trigonal TiSiC2(11-20) (P3m1), 4.8 Å thick film by DFT-r2SCAN -> valence band maximum below the vacuum level 4.2 eV
trigonal SnGe5(11-20) (P3m1), 8.4 Å thick hydrogen-passivated film by DFT-PBEsol -> valence band maximum below the vacuum level 4.5 eV
GaAs, (110)-oriented film, with a thickness of about 8 Å by DFT (LDA) -> valence band maximum below the vacuum level 5.2 eV
InP(110), 16.6 Å thick film by r²SCAN+rVV10 -> valence band maximum below the vacuum level 5.4 eV [experimental value: ionisation energy 5.85 eV ((110) face, photoemission)]
HgTe, (110)-oriented film, approx. thickness 7 Å, S instead of the outermost Te by DFT (LDA) -> valence band maximum below the vacuum level 5.7 eV
α-NaS(10-10), 4.4 Å thick film by DFT-PBE -> valence band maximum below the vacuum level 3.5 eV
orthorhombic AlH3(010) (Pnnm), 11.1 Å thick film by DFT-r2SCAN -> valence band maximum below the vacuum level 6.5 eV
AlAs(110), 10.1 Å thick film by DFT-PBE -> valence band maximum below the vacuum level 5.3 eV [experimental value: AlAs (F-43m): ionisation energy 6 eV]